r2SCAN+rVV10 run on LaAl3Te6 [C2/c] finished: cell volume per atom = 33 Å3/atom
r2SCAN run on Mg3B2N4 [Ibam] finished: cell volume per atom = 14 Å3/atom
r2SCAN run on LiMg2CoFeS5 [P1] finished: cell volume per atom = 21 Å3/atom
r2SCAN+rVV10 run on RhOSe [F-43m, #216] finished: cell volume per atom = 17 Å3/atom
r2SCAN run on Fe₄Ni₂Pt [I4₁/amd, #141] finished: cell volume per atom = 12 Å3/atom
r2SCAN+rVV10 run on Ni2Sc2Te5 [P21/m] finished: cell volume per atom = 26 Å3/atom
r2SCAN+rVV10 run on LaNbV2Se5 [P21] finished: cell volume per atom = 22 Å3/atom
r2SCAN+rVV10 run on RhInSb₂ [C2/c, #15] finished: cell volume per atom = 24 Å3/atom
r2SCAN run on CoSi [P2₁/c, #14] finished: cell volume per atom = 11 Å3/atom
r2SCAN run on Ti2Mo3Mn6In [Immm] finished: cell volume per atom = 15 Å3/atom
r2SCAN0 run on SiO₂ [Ia-3, #206] finished: cell volume per atom = 12 Å3/atom; vs measured: SiO2 (P3121): volume = 12.62 Å³/atom (diffraction)
r2SCAN+rVV10 run on PtMoO₅ [P-1, #2] finished: cell volume per atom = 11 Å3/atom
r2SCAN+rVV10 run on NiFeAl2S5 [C2] finished: cell volume per atom = 20 Å3/atom
r2SCAN run on Ag₂AlSn₃Ge₃ [Pmma, #51] finished: cell volume per atom = 24 Å3/atom
r2SCAN run on Ge₃Se₄ [P-1, #2] finished: cell volume per atom = 30 Å3/atom
r2SCAN run on AlHf3N5 [Cmcm] finished: cell volume per atom = 11 Å3/atom
r2SCAN+rVV10 run on LaHfSbO₅ [P4/mmm, #123] finished: cell volume per atom = 17 Å3/atom
r2SCAN run on VNi₂Sn₂ [P2₁/c, #14] finished: cell volume per atom = 16 Å3/atom
r2SCAN+rVV10 run on Ni2HfZrS6 [R3] finished: cell volume per atom = 19 Å3/atom
r2SCAN+rVV10 run on SiP₂N₄S [Pc, #7] finished: cell volume per atom = 13 Å3/atom
r2SCAN+rVV10 run on PON [P-1, #2], ISPIN = 1 finished: cell volume per atom = 12 Å3/atom
r2SCAN+rVV10 run on ScAg₃GaBi₃ [Pm, #6] finished: cell volume per atom = 23 Å3/atom
PBE0 run on Cs₂LaF₅ [Pnma, #62] finished: cell volume per atom = 22 Å3/atom
r2SCAN run on Ca2Cu2S3 [P63/mmc] finished: cell volume per atom = 19 Å3/atom